Computed values

1. TiMo7 in Im-3m: EAM (force field) average volume per atom 15.8 A^3/atom
2. Mg16La6CrCd6 in Fm-3m: DFT-PBE a-axis length 14.33 angstrom
3. ZnSnO3 in R32, (0001) biaxial strain, ε∥ = +2%, ε⊥ = 0: MACE-MPA-0 (machine-learned potential) strain energy 10.80 meV/atom, mean in-plane stress (negative in compression) 6.959 GPa
4. Ir4SiGe in P-6m2: PET-OMat-S (machine-learned potential) average volume per atom 14.4 A^3/atom
5. CuAlSSe in Cc: DFT-PBEsol me* 0.16 m_e
6. InGa2P3 in R3: DFT-PBE calculated bandgap 0.80 eV
7. PdSeS in P21/c, +0.5% uniaxial strain along [001]: r²SCAN+rVV10 average volume per atom 20.6 A^3/atom
8. Ga3P2As in I-4m2, at the lattice parameters of In3P2As: GFN1-xTB (tight binding) c44 28.22 GPa, Hill-averaged Poisson ratio 0.145, longitudinal wave speed cL in a polycrystal 4.210 km s⁻¹, polycrystalline transverse sound velocity 2.713 km s⁻¹, elastic Debye temperature θD 295.4 K
9. zinc-blende GaP in F-43m, at 3 GPa: DFT (LDA) me* 0.31 m_e; vs observed: GaP (zincblende, F-43m) at ambient pressure: electron mass = 0.35 m_e (X minimum)
10. ScNiO3 in P4mm: MACE-MPA-0 (machine-learned potential) (remark: doubtful: it relaxed to a cell whose proportions differ from the given one's by over 8%) softest optical mode frequency at q = 0 (negative if unstable) -128.7 1/cm
11. Al4As3Sb in R3m, at 4 GPa: DFT-PBE volumetric strain -5.600 %
12. Pb2ZrHfO6 in Fm-3m: DFT-PBEsol me* 0.27 m_e
13. NiAs-type ZrTe: DFT-PBE density of states within about 0.2 eV of the Fermi energy 0.417 states/eV per atom
14. Sn2Sb2Se5 in Cm: PET-OMat-S (machine-learned potential) average volume per atom 29.4 A^3/atom
15. B2 AuZn in Pm-3m: rVV10 average volume per atom 16.6 A^3/atom; vs observed: volume = 16.23 Å³/atom (diffraction)
16. HfWO5 in Pm, +0.75% isotropic strain within the (100) plane: SevenNet-0 (machine-learned potential) average volume per atom 14.5 A^3/atom
17. NbHfS4 in P-3m1: DFT (LDA) density of states within about 0.2 eV of the Fermi energy 0.400 states/eV per atom
18. Ba2ZrSnO6 in P4/mmm: DFT (LDA) average volume per atom 13.9 A^3/atom
19. Eu6Zn15Al8Si in Fm-3m: PBE+U average volume per atom 19.7 A^3/atom
20. CrNbO4 in Cmmm, antiferromagnetic order between adjacent (110) planes: PBEsol+U net magnetization 0.00 Bohr magnetons per atom
21. Zr3WRu2Si3 in Amm2: DFT-PBE average volume per atom 16.3 A^3/atom
22. Ge2Si5C5 in Cm, at 1.5 GPa: DFT-PBE (remark: doubtful) density of states within about 0.4 eV of the Fermi energy 0.128 states/eV per atom
23. ordered Al0.5Ga0.5P in Ima2: DFT-PBE average volume per atom 20.9 A^3/atom
24. AlB3As4 in Pmm2: PBE+D3(BJ) average volume per atom 19.3 A^3/atom
25. YGa2AlN4 in Pm: DFT (LDA) formation enthalpy -1.13 eV atom⁻¹
26. CdTiO2Se in P4/mmm: RPBE c33 102.5 GPa, c44 25.45 GPa, Hill-averaged Poisson ratio 0.268, longitudinal wave speed cL in a polycrystal 5.583 km s⁻¹, polycrystalline transverse sound velocity 3.142 km s⁻¹, elastic Debye temperature θD 408.2 K
27. C15 Au2Pb, +1.6% isotropic strain within the (001) plane: DFT-r2SCAN softest optical mode frequency at q = 0 (negative if unstable) -27.93 1/cm
28. cubic BaF2 in Fm-3m: DFT-PBEsol calculated bandgap 6.45 eV; vs observed: band gap = 10.59 eV (fluorite, low temperature)
29. BaAl2B2O7 in R32, -1.5% biaxial strain in the (0001) plane: revPBE+D3 me* 0.56 m_e
30. 4H-ZnS, +0.8% isotropic strain within the (0001) plane: DFT-PBEsol ε(0) 9.1; vs observed: unstrained ZnS (phase not stated): static permittivity = 8 (polycrystal, Irtran 2, at 8.5-12 GHz)
31. TiO2 in P3121, -0.5% uniaxial strain along [0001]: rSCAN me* 1.22 m_e; vs observed: unstrained TiO2 (anatase, I41/amd): electron mass = 1 m_e (smallest effective mass, slightly oxygen-deficient)
32. SnGeSi6 in R3m, +1.2% biaxial strain in the (0001) plane: DFT-PBE out-of-plane strain ε⊥ for the (0001) orientation -0.517 %